Formula & Space group & System & Theory & Remark & Result & experimental value \\
\hline
Ag3NbSe4 & Ima2 & - & DFT (PBE) & doubtful: it includes the strain energy of another functional's geometry & energy relative to the P-43m order 205.8 meV/atom & - \\
SrCaSTe & R3m & - & HSE06@PBE & - & calculated smallest direct gap 3.218 eV & - \\
Si3C5 & - & nanosheet, both in-plane lattice constants changed by -0.8% & DFT (PBE) & - & mean distance to the nearest neighbour 1.585 Å; height between the outermost atoms 3.236 Å; shortest distance from C to its first shell of neighbours 1.371 Å; longest distance from C to its first shell of neighbours 1.712 Å & - \\
Sr2Hf2Pb2Bi & Cc, No. 9 & - & DFT (PBE) & - & volume 30.8 Å³ per atom & - \\
Sc3InAl2N6 & P3m1, No. 156 & at 8 GPa & DFT (PBEsol) & - & change in volume -3.354 % & - \\
wurtzite InN & P63mc & +3% biaxial strain in the (0001) plane & DFT (PBEsol) & - & energy relative to the unstrained cell 20.04 meV/atom; mean in-plane stress, positive in tension 6.776 GPa & - \\
pyrochlore Y2Mn2O7 & - & FM & HSE03 & - & calculated band gap 2.07 eV & - \\
BAl2As2Sb & Cm, No. 8 & - & DFT (PBE) & - & volume 21.9 Å³ per atom & - \\
CuGaCd & Pmmm, No. 47 & - & DFT (r2SCAN) & - & density of states within about 0.2 eV of the Fermi level 0.293 states/eV per atom; mean Fermi velocity 10.87 10⁵ m/s & - \\
Sc2GaAlO6 & Cm, No. 8 & - & MS2 & - & mean electron effective mass 0.54 electron masses & - \\
InGaS2 & - & sheet, on the lattice of InGaSe2 & HSE06@PBE & - & calculated smallest direct gap 1.836 eV & - \\
Hf2TaNi2Si3 & Cm, No. 8 & biaxially strained by -0.8% in the (001) plane & TPSS & - & density of states within about 0.4 eV of the Fermi level 0.428 states/eV per atom & - \\
PbSiGe2 & P-4m2 & - & PET-MAD-S 1.6 (machine-learned potential) & - & elastic constant C44 34.39 GPa & - \\
Sn2NS & P4/mmm, No. 123 & - & DFT (PBEsol) & without LO-TO splitting & highest zone-center phonon frequency 214 cm⁻¹ & - \\
geikielite (magnesium titanium trioxide) & - & biaxially strained by -1% in the (0001) plane & DFT (PBE) & doubtful & mean electron effective mass 3.92 electron masses & - \\
Hf3ZrS8 & I-42m, No. 121 & - & DFT (PBEsol) & - & formation energy -1.39 eV per atom & - \\
Mo3VS7Se & Cm, No. 8 & at 6 GPa & GFN1-xTB (tight binding) & - & density of states within about 0.4 eV of the Fermi level 0.393 states/eV per atom & - \\
Zr3GeO8 & I-42m, No. 121 & under uniaxial strain of -2% in the [110] direction & DFT (PBE) & - & mean transverse strain 0.686 % & - \\
calcite-type chromium orthoborate & - & - & DFT (PBEsol) & - & lattice constant a 4.568 Å; lattice constant c 14.17 Å; density 4.312 g/cm³; mean distance to the nearest neighbour 1.502 Å & a = 4.573, c = 14.23 Å (diffraction) \\
LiLaAg2 & P4/mmm & -1.6% uniaxial strain along [110] & PW91 & - & density of states within about 0.2 eV of the Fermi level 0.675 states/eV per atom; mean Fermi velocity 5.166 10⁵ m/s; energy relative to the unstrained cell 0.594 meV/atom; uniaxial stress, positive in tension -0.430 GPa & - \\
Co3NiC2 & Pm, No. 6 & biaxially strained by -2.4% in the (001) plane & RPBE & - & volume 9.3 Å³ per atom & - \\
Sc2SeTe2 & R-3m, No. 166 & - & DFT-LDA & - & volume 25.4 Å³ per atom & - \\
ScBa2TaO6 & Amm2, No. 38 & - & DFT (PBE) & - & hole mass (harmonic mean over directions) 1.647 m_e & - \\
greenockite (cadmium monosulfide) & - & at 1 GPa & DFT (PBEsol) & doubtful & mean electronic relative permittivity 6.269; long-wavelength refractive index (mean over directions) 2.504 & CdS (P63mc) at ambient pressure: electronic permittivity 5.23, refractive index 2.44 (single crystal, at 633 nm, light polarisation listed as parallel, [100] acoustic wave) \\
ZrMoIr2Si2 & Pmc21, No. 26 & - & DFT (PBEsol) & - & volume 14.8 Å³ per atom & - \\
MgZn5O6 & P31m, No. 157 & - & GW (G0W0 from PBE) & - & calculated smallest direct gap 2.260 eV & - \\
Cu2ScAlO4 & C2/m & - & DFT (r2SCAN) & doubtful: it includes the strain energy of another functional's geometry & formation energy -2.42 eV per atom & - \\
Pt3NiGe2Si2 & Pm & -1.5% biaxial strain in the (001) plane & SevenNet-l3i5 (machine-learned potential) & - & volume 15.2 Å³ per atom & - \\
gallium(III) antimonide & Pa-3, No. 205 & - & MACE-MPA-0 (machine-learned potential) & doubtful: it includes the strain energy of another functional's geometry & formation energy -0.07 eV per atom & GaSb (F-43m): formation enthalpy -41.8 kJ/mol (298 K) \\
TiVGe2Si2 & F222, No. 22 & - & rSCAN & - & density of states within about 0.2 eV of the Fermi level 0.339 states/eV per atom & - \\
gray arsenic & - & - & DFT (PBE) & - & highest zone-centre vibration of the computed cell 248.4 cm⁻¹ & - \\
WMoP2As2 & Cm, No. 8 & biaxially strained by +1% in the (100) plane & DFT (r2SCAN) & - & lattice constant a 11.41 Å; lattice constant b 3.263 Å; lattice constant c 5.214 Å; density 8.411 g/cm³; mean distance to the nearest neighbour 2.363 Å; shortest distance from As to its first shell of neighbours 2.291 Å & - \\